crystal  space group  case  theory  result  lab value
Sn₂ZnO₃  -  ultrathin sheet  DFT (PBE)  wavenumber of the lowest-lying optical phonon at the Brillouin zone centre (negative if imaginary) 34.65 1/cm  -
In₂BP₃  P3m1  -  DFT (PBEsol)  calculated bandgap energy 0.0 eV  -
LaMnPS  P4/nmm  at 4 gigapascals  DFT (PBEsol)  density of electronic states g(E) within roughly 0.2 eV on either side of the Fermi level 0.497 states/eV per atom; degree of spin polarisation around E_F -2.06 %; maximum spin magnetic moment on a single atom 1.603 Bohr magnetons  -
cubic perovskite BaTiO₃  -  -  DFT (PBE)  cell volume per atom 13 Å³ per atom  volume 12.87 Å³/atom (diffraction)